{"compound": "tetragonal TaAs (tantalum arsenide)", "space_group": "I4_1md, No. 109", "system": "(1 0 0)-oriented surface, 6.9 Å slab", "method": "PBEsol", "vacuum work function [eV]": 4.83}
{"compound": "orthorhombic PbSnS2 (lead tin sulfide)", "space_group": "Amm2, No. 38", "system": "2D slab, 5L", "experiment": "Sn0.5Pb0.5S (alloy, orthorhombic layered (SnS type), Pnma): work function 4.2 eV (film, (100) face, UPS)", "method": "LDA", "remark": "doubtful", "vacuum work function [eV]": 3.05}
{"compound": "tetragonal LaCo2B2 (lanthanum cobalt boride)", "space_group": "I4/mmm, No. 139", "system": "(1 0 0)-oriented surface, 7.1 Å slab", "method": "vdW-DF2", "vacuum work function [eV]": 3.71}
{"compound": "orthorhombic ZrTe5 (zirconium pentatelluride)", "space_group": "Cmcm, No. 63", "system": "2D slab, number of layers: 1", "method": "vdW-DF-cx", "vacuum work function [eV]": 4.51}
{"compound": "trigonal ZrV2N3 (zirconium vanadium nitride)", "space_group": "P-3m1, No. 164", "system": "(10-10)-oriented surface, 5.2 Å slab", "method": "PBEsol", "vacuum work function [eV]": 4.58}
{"compound": "IrGe", "space_group": "Pnma", "system": "(001) surface, 12.5 Å film", "method": "PBEsol", "vacuum work function [eV]": 4.68}
{"compound": "W2MoN3", "space_group": "P-6m2", "system": "(11-20) surface, 4.3 Å film", "method": "PBE", "vacuum work function [eV]": 4.05}
{"compound": "(0 0 1)-oriented C54 titanium disilicide surface", "system": "8.5 Å slab", "experiment": "TiSi2 (Fddd): work function 3.95 eV", "method": "PBEsol", "vacuum work function [eV]": 3.77}